Calculated properties

MnPbO$_{3}$ in R$\bar{3}$ by BLYP -> maximum local spin moment 2.595 Bohr magnetons
InGe$_{2}$ in C2/m by RPA@r²SCAN (remark: doubtful: it includes the strain energy of another functional's geometry) -> E$_{f}$ 0.35 eV atom⁻¹
WMoS4 in P-6m2, -2% uniaxial strain along [11-20] by PBEsol+DMFT -> largest long-lived d-shell local moment in the paramagnetic state 0.000 Bohr magnetons, max. instantaneous d moment 1.722 Bohr magnetons
L12 TaCo$_{3}$, +2.4% equibiaxial strain in (111), other strain components zero by PET-MAD-S 1.6 (machine-learned potential) (remark: without LO-TO splitting) -> highest optical phonon frequency at Γ 245 cm-1
3R-GaSe, +2% [1$\bar{1}$00] uniaxial strain, lateral dimensions fixed by DD-r²SCANH -> calculated direct gap E$_{g}$,dir 1.983 eV; vs expt.: unstrained GaSe (R3m): band gap = 2.0 eV
Al$_{3}$GaO$_{6}$ in Pc, uniaxial strain ε = +2% along [010] by DFT (r2SCAN) -> maximum distance from O to its first-shell neighbors 2.119 Å, average Poisson strain -0.431 %
InGa$_{2}$P$_{3}$ in I$\bar{4}$m2, -2.4% (001) biaxial strain by DFT-PBEsol -> frequency of the lowest Γ-point optical mode (negative values denote imaginary frequencies) 68.00 cm-1, average κ$_{L}$ at 300 K 44.35 W/m-K, κ$_{ph}$(300 K) perpendicular to the c axis 49.42 W/m-K, κ$_{l}$,avg (300 K, no isotope scattering) 46.30 W/m-K
YFe$_{2}$GeSi in I4mm by DFT-PBEsol -> stiffness matrix element C13 120.3 GPa, stiffness matrix element C33 200.0 GPa, stiffness matrix element C44 86.99 GPa, maximum local spin moment 0.186 Bohr magnetons, Poisson's ratio from the Hill-averaged bulk and shear moduli 0.289, longitudinal wave speed c$_{L}$ in a polycrystal 6.027 km/s
VRuIr6 in P4/mmm by hybrid DFT (HSE06) -> E$_{f}$ -0.27 eV atom⁻¹
Nb2Ni in I4/mcm, +2.4% biaxial strain in the (100) plane, other dimensions held by DFT-PBEsol -> frequency of the lowest Γ-point optical mode (negative values denote imaginary frequencies) 82.52 cm-1
Ca$_{6}$Ni$_{3}$Pd$_{2}$Rh in Immm by HISS -> mean atomic volume 20.8 Å³ per atom
Ga$_{2}$AlPAs$_{2}$ in P3m1, at 2 GPa by SevenNet-l3i5 (machine-learned potential) -> mean atomic volume 22.0 Å³ per atom